Calculated properties

According to DFT-HSE06, Ni3AgN in Pm-3m has a volume of 11.3 Å^3/atom.
At the PBE0 level, KInO2 in P63/mmc shows a compression modulus of 100 GPa.
According to DFT-PBEsol, K2WOCl5 in I4mm has a formation energy of -1.60 eV/atom.
At the r2SCAN+D3(BJ) level, HfZrS3Se in Cm shows a hole effective mass (harmonic mean over directions) of 0.745 m_e.
At the rSCAN level, Ga2AlNP2 in Imm2 (at 8 gigapascals) shows a theoretical minimum vertical band gap of 0.883 eV.
At the PET-MAD-S 1.6 (machine-learned potential) level, BeMg3Se4 in I-42m shows a volume of 23.8 Å^3/atom.
At the DFT-HSE06 level, Ti2Ru6B in Fm-3m shows an electronic density of states near the Fermi level (within about 0.2 eV) of 0.837 states/eV per atom, a G_H of 109.9 GPa, an E_Hill of 291.8 GPa, a C11 of 382.7 GPa, a C12 of 232.8 GPa and a C44 of 142.0 GPa.
According to DFT-PBEsol, VNb3C2P2 in P3m1 has a C33 of 410.5 GPa, a C44 of 210.8 GPa, a ν (Hill average) of 0.237, a longitudinal acoustic velocity (polycrystalline average) of 8.092 km s⁻¹, a S-wave velocity of the polycrystalline material of 4.748 km s⁻¹ and a θ_D from elastic constants of 671.6 K.
At the PET-OMat-S (machine-learned potential) level, YScAuAg in F-43m shows a longitudinal acoustic velocity (polycrystalline average) of 3.431 km s⁻¹, a S-wave velocity of the polycrystalline material of 1.349 km s⁻¹ and a θ_D from elastic constants of 162.8 K.
At the DFT-PBEsol level, Cs2SCl4IBr in I4mm shows a volume of 31.3 Å^3/atom.
At the DFT-r2SCAN level, RbAgC2 in P4/mmm shows a formation energy of 0.27 eV/atom.
According to DFT-PBEsol, LaNi3ZnAl in P2/m (remark: without LO-TO splitting) has a highest optical phonon frequency at Γ of 345 cm⁻¹.
At the optB88-vdW level, TiGeSn2S4Se4 in P1 (remark: doubtful: it includes the strain energy of another functional's geometry) shows an alloy formation enthalpy from the Cm parent compounds GeSnS2Se2 and TiSnS2Se2 of 4.035 meV/atom.
According to DFT-r2SCAN, TaTiNb4Si4 in P4/m (+1% isotropic strain within the (001) plane) has a volume of 15.8 Å^3/atom.
In experiments on Mg0.2Zn0.8O (wurtzite, P63mc), the band gap is 3.58 eV (film, 300 K, UV-Vis transmittance and reflectance). According to DFT-HSE06, MgZn4O5 in I4/mmm (-0.75% biaxial strain in the (100) plane) has a theoretical bandgap energy of 3.07 eV.
At the DFT-r2SCAN level, 1T-silicon ditelluride (uniaxial [11-20] strain of -2%) shows an electronic density of states near the Fermi level (within about 0.2 eV) of 0.384 states/eV per atom and a Fermi velocity averaged over the Fermi surface of 5.329 10⁵ m/s.
At the PET-MAD-S 1.6 (machine-learned potential) level, InGa4P4Sb in R3m shows a G_H of 38.44 GPa, an E_Hill of 97.10 GPa, a C11 of 125.1 GPa, a C12 of 41.56 GPa, a C13 of 34.58 GPa and a C33 of 143.7 GPa.
According to PET-MAD-S 1.6 (machine-learned potential), w-boron nitride in P63mc (uniaxial [11-20] strain of +1.2%) has an E(ε) − E(0) of 2.340 meV/atom and a uniaxial stress (tension positive) of 10.40 GPa.
According to PBEsol+DMFT, BaLaCoSe4 in I4mm has a maximum long-time d-shell magnetic moment in the paramagnetic phase of 0.666 μB, a maximum equal-time d-shell moment of 1.508 μB and a quasiparticle mass enhancement 1/Z of 1.705.
At the DFT-PBEsol level, ScInS2 in P63/mmc shows a lowest optical phonon frequency at Γ (imaginary shown as negative) of 36.88 cm⁻¹.
According to DFT (LDA), CsCl-type NiMn (uniaxial [110] strain of -1.6%) has an electronic density of states near the Fermi level (within about 0.2 eV) of 0.777 states/eV per atom, a Fermi velocity averaged over the Fermi surface of 3.312 10⁵ m/s, a degree of spin polarisation around E_F of -62.21 %, a largest atomic spin magnetic moment of 3.340 μB, an E(ε) − E(0) of 0.260 meV/atom and a uniaxial stress (tension positive) of -1.477 GPa.
At the DFT-PBEsol level, TaMoCo6 in P4/mmm shows a lowest optical phonon frequency at Γ (imaginary shown as negative) of 137.1 cm⁻¹, a phonon contribution to the basal-plane electrical resistivity at 300 K of 13.66 uOhm cm, a phonon contribution to the c-axis resistivity at 300 K of 15.50 uOhm cm, an EPC constant λ of 0.200 and an electron mean free path at 300 K of 8.369 nm.
According to DFT-PBEsol, PbAg2Se2 in P-3m1 has a G_H of 18.23 GPa, an E_Hill of 49.82 GPa, a C11 of 87.03 GPa, a C12 of 50.33 GPa, a C13 of 49.45 GPa and a C33 of 86.80 GPa.
According to DFT-PBEsol, Mg3ZnSi2O8 in R-3m has a formation energy of -2.63 eV/atom.
At the DFT-r2SCAN level, Ba2Au3Ga in Pmm2 shows a θ_D from elastic constants of 151.0 K.
According to DFT-HSE06, Sc4InGaC2 in P-6m2 has a formation energy of -0.69 eV/atom.
At the DFT-HSE06 level, SrCo3Ga2 in P6/mmm (remark: doubtful) shows a volume of 17.7 Å^3/atom.
According to DFT-r2SCAN, Ta4W in R-3m has a volume of 17.5 Å^3/atom.
At the r2SCAN+D4 level, BaSrS2O6 in R-3 shows a volume of 16.8 Å^3/atom.
At the DFT-r2SCAN level, RbLaTl2I6 in R3 shows a lowest optical phonon frequency at Γ (imaginary shown as negative) of 21.98 cm⁻¹.
When Zr3Sn (Pm-3n) is measured, the volume is 22.31 Å³/atom (diffraction). According to DFT (LDA), A15 Zr3Sn in Pm-3n has a volume of 21.1 Å^3/atom.
According to DFT-PBEsol, TaIr3 in P63/mmc (using the TaNi3 cell parameters) has an electronic density of states near the Fermi level (within about 0.2 eV) of 0.260 states/eV per atom.